DFT results

tetragonal NiMg3O4 (I4/mmm) by r2SCAN+U+rVV10 => calculated band gap 4.1 eV
NaLaHgF6 (P3) by DD-r2SCANH with spin-orbit coupling => calculated band gap 7.7 eV
Rb2SnI6 (Fm-3m) by DFT-HSE06 => calculated band gap 0.7 eV
RbMn2I5 (C2) by DFT-HSE06 => calculated band gap 4.3 eV
Li2MnF6 (P42/mnm) by r2SCANh => calculated band gap 4.7 eV
NaLi5F6 (P-3m1) by DFT-r2SCAN => calculated band gap 8.8 eV
Sr3Fe2TiO9 (P4/mmm) by DFT-r2SCAN => calculated band gap 0.0 eV
rhombohedral RbScS2O8 (R-3) by an optimally tuned hybrid with spin-orbit coupling => calculated band gap 9.3 eV
monoclinic potassium hexachlorotellurate by HSEsol => calculated band gap 3.6 eV
Cs9Mn2O2F9 (I4/mmm) by r2SCAN+U => calculated band gap 1.9 eV
hexagonal cesium lithium tungstate (CsLiWO4) (P63) by DFT-PBE => calculated band gap 4.8 eV
monoclinic Co3Mg2O6 (C2/m) by DFT-HSE06 => calculated band gap 3.0 eV
monoclinic AlBe4LiN4 (P2/c) by DFT-r2SCAN => calculated band gap 4.8 eV
Rb3FeO3 (P21/m) by DFT-r2SCAN => calculated band gap 1.0 eV
hexagonal V2Sc3Si3 (P63/mcm) by DFT-PBE => calculated band gap 0.0 eV
orthorhombic ScHgRbF6 (Pmmm) by r2SCAN+rVV10 => calculated band gap 2.7 eV
CaC2O4F2 (Fdd2) by DFT-PBE => calculated band gap 5.7 eV
hexagonal Zr2Br3Cl3 (P-62m) by r2SCAN+rVV10 => calculated band gap 0.4 eV
monoclinic NbScLaNaO6 (C2/m) by DFT-HSE06 => calculated band gap 4.7 eV
orthorhombic TaLi5S4Cl2 (Amm2) by DFT-HSE06 => calculated band gap 3.4 eV
tetragonal PdNaKF6 (P4/nmm) by DFT-HSE06 => calculated band gap 4.3 eV
tetragonal chromium vanadate (CrVO4) (I41md) by DFT-HSE06 => calculated band gap 1.6 eV [measured: CrVO4 (phase II): band gap = 2.6 eV]
triclinic Ga5P6H3 (P1) by DFT-HSE06 => calculated band gap 2.2 eV
hexagonal Na3Bi2P3O12 (P63/m) by DD-r2SCANH with spin-orbit coupling => calculated band gap 5.5 eV
tetragonal InPd2 (I4/mmm) by DFT-r2SCAN => calculated band gap 0.0 eV
rhombohedral SrNaCl3 (R-3) by DD-r2SCANH with spin-orbit coupling => calculated band gap 8.8 eV
monoclinic ZrCaTeO6 (Pc) by DFT-HSE06 => calculated band gap 4.6 eV
Sn2SI2 (C2/m) by an optimally tuned hybrid with spin-orbit coupling => calculated band gap 2.2 eV
monoclinic Al5Cu3Y4 (C2/m) by DFT-r2SCAN => calculated band gap 0.0 eV
tetragonal MnOF2 (P4/mbm) by r2SCAN+U => calculated band gap 0.0 eV
orthorhombic InCsBr2 (Amm2) by DFT-r2SCAN => calculated band gap 2.5 eV
orthorhombic BiSrO2Cl (Cmcm) by DFT-HSE06 => calculated band gap 4.5 eV [measured: band gap = 3.5 eV (powder)]